compound; space group; case; theory; remark; result; measured
La2NAs; P4/nmm; -; SevenNet-0 (machine-learned potential); -; average volume per atom 24.8 Å³ per atom; -
BiGaWO6; P312; -; HSE06; -; average volume per atom 12.7 Å³ per atom; -
Ga4Mn; Im-3m; +1% (110) biaxial strain; HSE06; not the ground state; calculated electronic band gap 0.00 eV; unstrained Ga4Mn (Im-3m): band gap 0 eV (a metal, no gap)
MnPd5Si; P4/mmm; -; LDA; -; E_form -0.39 eV atom⁻¹; -